{"formula": "Hf2IPSi2", "sg": "P4mm, No. 99", "xc": "DFT-PBEsol", "lattice constant a [Å]": 3.561, "c lattice constant [Å]": 8.854}
{"formula": "ordered Si1.5Ge1.5N4", "sg": "Pm, No. 6", "xc": "DFT-PBEsol", "lattice constant a [Å]": 7.815, "b-axis length [Å]": 2.995, "c lattice constant [Å]": 7.845, "theoretical density [g/cm3]": 4.313, "average nearest-neighbor distance [Å]": 1.762, "lattice parameter β (conventional cell) [degrees]": 119.7}
{"formula": "potassium cobalt oxide (KCoO2)", "sg": "Cmme, No. 67", "xc": "DFT (LDA)", "lattice constant a [Å]": 5.214, "b-axis length [Å]": 5.217, "c lattice constant [Å]": 7.727}
{"formula": "niobium tungsten telluride (NbWTe4)", "sg": "P-6m2, No. 187", "case": "I substituting for Te (I_Te) (next to 3 W), 6.25% I doping", "xc": "rev-vdW-DF2", "lattice constant a [Å]": 3.599, "c lattice constant [Å]": 13.85, "mean dopant-site bond length (CN = 3) [Å]": 2.774, "ΔV_atom/V_atom [%]": -0.365}
{"formula": "ordered Ga0.5Al0.5P0.25Sb0.75", "sg": "P-4m2, No. 115", "xc": "DFT-PBEsol", "lattice constant a [Å]": 4.219, "c lattice constant [Å]": 11.99, "theoretical density [g/cm3]": 4.589, "average nearest-neighbor distance [Å]": 2.566, "average distance between P and its 4 nearest neighbours [Å]": 2.454}
{"formula": "CGe5Si5Sn", "sg": "Pm, No. 6", "xc": "DFT-PBEsol", "lattice constant a [Å]": 6.659, "b-axis length [Å]": 3.821, "c lattice constant [Å]": 9.525}
{"formula": "CaCu5", "sg": "P6/mmm", "xc": "DFT-PBEsol", "lattice constant a [Å]": 5.029, "c lattice constant [Å]": 3.986, "theoretical density [g/cm3]": 6.806, "average nearest-neighbor distance [Å]": 2.539, "average distance between Cu and its 6 nearest neighbours [Å]": 2.475, "measured": "a = 5.082, c = 4.078 Å"}
{"formula": "AlBNP", "sg": "P3m1, No. 156", "xc": "DFT-PBEsol", "lattice constant a [Å]": 3.155, "c lattice constant [Å]": 5.305}
{"formula": "lithium antimonide (LiSb)", "sg": "P4/mmm, No. 123", "xc": "DFT-r2SCAN", "lattice constant a [Å]": 3.173, "c lattice constant [Å]": 4.259}
{"formula": "HfZrGe2O8", "sg": "I-4", "case": "Sb substituting for Ge (site 1 of 2), 1 in 4", "xc": "DFT-PBE", "lattice constant a [Å]": 4.991, "c lattice constant [Å]": 10.66, "mean dopant-site bond length (CN = 4) [Å]": 2.025, "ΔV_atom/V_atom [%]": 3.847}
{"formula": "ordered AlTe0.5Se0.5", "case": "2D sheet", "xc": "DFT-r2SCAN", "lattice constant a [Å]": 3.929, "average nearest-neighbor distance [Å]": 2.553, "distance between the outermost atomic planes [Å]": 4.968, "average distance between Se and its 3 nearest neighbours [Å]": 2.503}
{"formula": "potassium sodium chloride (K2NaCl3)", "sg": "P-3m1, No. 164", "case": "biaxially strained by -1.2% in the (0001) plane ({111} in cubic notation)", "xc": "DFT-PBE", "lattice constant a [Å]": 4.277, "c lattice constant [Å]": 10.85}
{"formula": "β-iron monoboride", "sg": "Pnma, No. 62", "xc": "DFT-PBE", "lattice constant a [Å]": 5.409, "b-axis length [Å]": 2.946, "c lattice constant [Å]": 3.991, "measured": "a = 5.51, b = 2.95, c = 4.06 Å (powder, room-temperature XRD, on the paper's own axes)"}
{"formula": "sodium germanate", "sg": "Cmc2_1, No. 36", "case": "Sb substituting for Ge (Sb_Ge), substitution level 1/6", "xc": "DFT-PBEsol", "lattice constant a [Å]": 11.00, "b-axis length [Å]": 6.356, "c lattice constant [Å]": 4.910, "mean dopant-site bond length (CN = 4) [Å]": 1.993, "ΔV_atom/V_atom [%]": 2.549}
{"formula": "niobium arsenide", "sg": "I4_1md, No. 109", "xc": "DFT-PBE", "lattice constant a [Å]": 3.477, "c lattice constant [Å]": 11.76, "theoretical density [g/cm3]": 7.843, "average nearest-neighbor distance [Å]": 2.633, "minimum nearest-neighbour distance [Å]": 2.633, "measured": "a = 3.452, c = 11.68 Å (NbAs type), density = 7.93 g/cm³ (tetragonal)"}
{"formula": "HfSSe", "case": "2D sheet", "xc": "DFT-PBEsol", "lattice constant a [Å]": 3.655, "average nearest-neighbor distance [Å]": 2.571, "distance between the outermost atomic planes [Å]": 3.011, "average distance between Se and its 3 nearest neighbours [Å]": 2.661}
{"formula": "calcium fluoride", "sg": "I4/mmm, No. 139", "case": "O substituting for F (O_F), doped with 12.5% oxygen and biaxially strained by -2% in the (001) plane", "xc": "DFT-PBEsol", "lattice constant a [Å]": 3.760, "c lattice constant [Å]": 5.580, "mean dopant-site bond length (CN = 4) [Å]": 2.361, "ΔV_atom/V_atom [%]": 1.575}
{"formula": "ordered CuIn0.5Ga0.5Se2", "sg": "I-4, No. 82", "case": "Cd substituting for Ga (Cd_Ga), substitution level 1/4", "xc": "DFT-PBE", "lattice constant a [Å]": 5.776, "c lattice constant [Å]": 11.68, "mean dopant-site bond length (CN = 4) [Å]": 2.643, "ΔV_atom/V_atom [%]": 0.988}
{"formula": "boron nitride", "case": "2D sheet", "xc": "DFT-PBE", "lattice constant a [Å]": 2.511, "average nearest-neighbor distance [Å]": 1.450, "distance between the outermost atomic planes [Å]": 0.000, "average distance between B and its 3 nearest neighbours [Å]": 1.450}
{"formula": "silver plumbite", "sg": "C2/c, No. 15", "xc": "DFT-PBE", "lattice constant a [Å]": 8.798, "b-axis length [Å]": 9.129, "c lattice constant [Å]": 6.238, "lattice parameter β (conventional cell) [degrees]": 131.8, "measured": "b = 8.704 Å (crystal structure refinement, on the paper's own axes)"}
{"formula": "CdPbSSe", "sg": "R3m, No. 160", "case": "Zn substituting for Cd (Zn_Cd), substitution level 1/7", "xc": "DFT-PBEsol", "lattice constant a [Å]": 4.048, "c lattice constant [Å]": 19.85, "mean dopant-site bond length (CN = 6) [Å]": 2.653, "ΔV_atom/V_atom [%]": -1.253}
{"formula": "yttrium scandium aluminum nitride (Y2Sc2AlN5)", "sg": "R3m, No. 160", "xc": "DFT-PBEsol", "lattice constant a [Å]": 3.230, "c lattice constant [Å]": 39.27}
{"formula": "Au-Ag-In compound AuAg4In3", "sg": "P-6m2, No. 187", "case": "Mg substituting for In (Mg_In) (next to 12 In), substitution level 1/12", "xc": "DFT-PBEsol", "lattice constant a [Å]": 3.029, "c lattice constant [Å]": 19.54, "mean dopant-site bond length (CN = 12) [Å]": 3.202, "ΔV_atom/V_atom [%]": -0.854}
{"formula": "Ga4PbSi", "sg": "R3m", "case": "Sn substituting for Ga (site 3 of 4), 6.25% Sn", "xc": "DFT-PBEsol", "lattice constant a [Å]": 3.974, "c lattice constant [Å]": 27.77, "mean dopant-site bond length (CN = 7) [Å]": 2.983, "ΔV_atom/V_atom [%]": 1.580}
{"formula": "ordered Ga0.5Al0.5N", "sg": "Pmn2_1, No. 31", "case": "C substituting for N (C_N) (next to 1 Al and 3 Ga), substitution level 1/16", "xc": "DFT-PBEsol", "lattice constant a [Å]": 3.146, "b-axis length [Å]": 5.465, "c lattice constant [Å]": 5.121, "mean dopant-site bond length (CN = 4) [Å]": 1.954, "ΔV_atom/V_atom [%]": 0.884}
{"formula": "ordered Ga0.75In0.125Al0.125N", "sg": "P-42m, No. 111", "xc": "DFT-PBEsol", "lattice constant a [Å]": 4.544, "c lattice constant [Å]": 9.071}
{"formula": "CuGaO2", "case": "sheet", "xc": "DFT-PBEsol", "lattice constant a [Å]": 3.061, "distance between the outermost atomic planes [Å]": 8.786}
{"formula": "copper diphosphide", "sg": "P2_1/c, No. 14", "xc": "DFT-PBEsol", "lattice constant a [Å]": 5.745, "b-axis length [Å]": 4.767, "c lattice constant [Å]": 7.431, "measured": "a = 5.8, b = 4.806, c = 7.526 Å (X-ray diffraction, on the paper's own axes)"}
{"formula": "ordered In0.5Ga0.5Se", "sg": "R3m, No. 160", "case": "Co substituting for In (Co_In), substitution level 1/7", "xc": "PBE+D3(BJ)", "lattice constant a [Å]": 3.885, "c lattice constant [Å]": 23.98, "mean dopant-site bond length (CN = 4) [Å]": 2.340, "ΔV_atom/V_atom [%]": -2.028}
{"formula": "O3-potassium chromium disulfide", "case": "Na substituting for K (Na_K), substitution level 1/7", "xc": "DFT-r2SCAN", "lattice constant a [Å]": 3.640, "c lattice constant [Å]": 21.02, "mean dopant-site bond length (CN = 6) [Å]": 3.030, "ΔV_atom/V_atom [%]": -1.504}
{"formula": "Bi2GeTe4", "case": "2D sheet", "xc": "DFT-PBEsol", "lattice constant a [Å]": 4.255, "distance between the outermost atomic planes [Å]": 11.11}
{"formula": "Si3GeO8", "sg": "C2", "xc": "DFT-PBE", "lattice constant a [Å]": 7.206, "b-axis length [Å]": 7.203, "c lattice constant [Å]": 7.106}